DFT results

VAlO3(10-14) slab in R-3
functional: r²SCAN
surface energy: 1.66 J/m²

half-Heusler PtMnSb
functional: r²SCAN
density: 10.28 g/cm³
energy above competing phases: -41 meV/atom
cohesive energy: 4.41 eV/atom
states at Fermi level: 0.30 per eV per atom
experiment: density = 10.38 g/cm³ (C1b, slowly cooled from 850 C, ordered)

Au2Zr3N2 in P6_3/mmc
functional: r²SCAN
density: 10.57 g/cm³
cohesive energy: 6.02 eV/atom
states at Fermi level: 0.40 per eV per atom

GeO2 in I4/m
functional: r²SCAN
volume: 9.9 Å³ per atom
experiment: GeO2 (P42/mnm): volume = 9.26 Å³/atom (diffraction)

AlRh2Ca2 in Immm
functional: r²SCAN
formation energy: -0.67 eV per atom

V7TiLu3PO24 in P1
functional: HSE
formation energy: -2.74 eV per atom

Ba2LiKB12Se2 in Imm2
functional: r²SCAN
shear modulus: 62 GPa
Young's modulus: 143 GPa

CsTbTeI2 in Pnma, (101) surface, against: Si
functional: band alignment (HSE06, as a correction to r2SCAN+rVV10)
remark: 4f levels left out
barrier for electrons from silicon by HSE06 at the most stable face: 1.49 eV
barrier for holes from silicon by HSE06 at the most stable face: 0.14 eV
limiting barrier from silicon by HSE06: 0.14 eV

Al3Nb2Sc2 in P6/mmm
functional: r²SCAN
volume: 18.1 Å³ per atom

WVCu2Cs3Te8 in P-1, no spin
functional: r2SCAN+rVV10
formation energy: -0.56 eV per atom

Cr6InTe8 in P-3m1
functional: r²SCAN
largest atomic moment: 3.77 μB
magnetisation: 0.69 T
size of the spin polarisation at Fermi level: 78 %
lead of parallel spins over the best other order: 71 meV per magnetic atom

NiZrGe(101) slab in Pnma, no spin
functional: r2SCAN+rVV10
surface energy: 2.15 J/m²